r²SCAN run on NbZrRuC in #187 finished: electronic DOS in a window of about ±0.2 eV centered on the Fermi energy = 0.600 states/eV per atom
GGA-PBEsol run on ordered CsI0.75Br0.25 in #229 finished: static dielectric constant = 10.1
GGA-PBEsol run on ordered Si0.5Ge0.5O2 in #65 finished: heat of formation = -2.28 eV/atom
PET-OMAD-S (machine-learned potential) run on wurtzite HgTe in P63mc finished: isotropic shear modulus μ (Hill approximation) = 10.02 GPa, VRH-averaged elastic modulus E = 27.62 GPa, c11 = 51.76 GPa, c12 = 35.83 GPa, c13 = 25.34 GPa, c33 = 63.81 GPa [experiment: HgTe (F-43m): shear modulus = 14.7 GPa, Young's modulus = 39.4 GPa (290 K, Hill average from single-crystal stiffnesses)]
GGA-PBE run on D022-TiGa3 in #139 finished: atomic volume = 15.9 Å3/atom [experiment: volume = 15.75 Å³/atom (diffraction)]
RPBE+SOC run on rock-salt TiC in #225 finished: electronic DOS in a window of about ±0.2 eV centered on the Fermi energy = 0.143 states/eV per atom
PW91 run on ordered Ga0.25Al0.75N in #156 finished: harmonic mean of the directional hole effective masses = 0.716 m_0
GGA-PBEsol run on LiYS2 in R-3m, on the lattice of LiYSe2 finished: electron effective mass = 0.54 m_0
PET-OMAD-S (machine-learned potential) run on rock-salt LaTe finished: atomic volume = 32.6 Å3/atom [experiment: volume = 33.11 Å³/atom (diffraction)]
HSE06@PBE run on B2AsSb in P-4m2, +1% biaxial strain in the (100) plane finished: computed band gap = 1.31 eV
SevenNet-l3i5 (machine-learned potential) run on ordered Mg0.5Zn0.5Se in #156 finished: atomic volume = 25.4 Å3/atom
PET-OMAD-S (machine-learned potential) run on RbYS2 in #166 finished: bulk elastic modulus = 44 GPa
GGA-PBEsol run on TaSb2 in #140 finished: D_calc = 10.91 g/cm^3, average nearest-neighbor distance ⟨dNN⟩ = 2.884 Å, a = 6.691 Å, lattice parameter c = 5.773 Å, average distance from the Ta site to its 10 nearest neighbors = 2.914 Å
HSE run on CuAu-ordered GaP0.5As0.5 in #115, -3% equibiaxial strain in (001), other strain components zero finished: computed direct band gap = 2.092 eV [experiment: GaP0.5As0.5 (alloy, F-43m): smallest direct gap = 2.04 eV (polycrystal, 1e+17 carriers per cm³, 300 K, electroreflectance)]
HSEsol run on ordered Na0.5Li2.5Sb in #156 finished: computed band gap = 1.14 eV
MACE-MPA-0 (machine-learned potential) run on TiTaGe2 in #123 finished: atomic volume = 16.4 Å3/atom
revPBE run on WC-type NbN, +2% equibiaxial strain in (11-20), other strain components zero finished: electronic DOS in a window of about ±0.2 eV centered on the Fermi energy = 0.099 states/eV per atom, elastic strain energy = 19.77 meV per atom, mean in-plane stress (negative in compression) = 14.07 GPa
GGA-PBEsol run on AlBNP in #156 finished: heat of formation = -0.82 eV/atom
DFT-LDA run on NaAsCO in #160 finished: computed band gap = 2.47 eV
PET-MAD-S 1.6 (machine-learned potential) run on wurtzite ZnS in P63mc, started as wurtzite finished: κl,avg (300 K) = 40.25 W/m-K, κ_lat ⊥ c at room temperature = 40.67 W/m-K, κL along the c axis at room temperature = 39.42 W/m-K, average κL at room temperature (isotopically pure) = 45.23 W/m-K [experiment: ZnS (phase not stated): thermal conductivity = 0.27 W/(cm K) (300 K, pulse method); ZnS (wurtzite, P63mc): thermal conductivity = 27 W/(m K) (in the basal plane)]
GGA-PBEsol run on zinc-blende GaP in F-43m finished: isotropic shear modulus μ (Hill approximation) = 53.18 GPa, VRH-averaged elastic modulus E = 131.9 GPa, c11 = 134.3 GPa, c12 = 59.98 GPa, c44 = 67.62 GPa, highest zone-center phonon frequency of the computed cell = 359.4 1/cm [experiment: shear modulus = 55.3 GPa (isotropic average of measured elastic constants), Young's modulus = 140 GPa, C11 = 141 GPa, C12 = 62.03 GPa, C44 = 70.47 GPa (zincblende, single crystal, 300 K, n-type, 1-8e16 cm-3)]
GGA-PBEsol run on rhombohedral perovskite KNbO3 finished: isotropic shear modulus μ (Hill approximation) = 49.72 GPa, VRH-averaged elastic modulus E = 132.7 GPa, c11 = 241.0 GPa, c12 = 95.84 GPa, c13 = 73.41 GPa
HSE run on Al2BAs3 in #119 finished: computed direct band gap = 1.606 eV
HSE run on AlBP2 in R3m, +1% uniaxial strain along [11-20] finished: computed band gap = 1.13 eV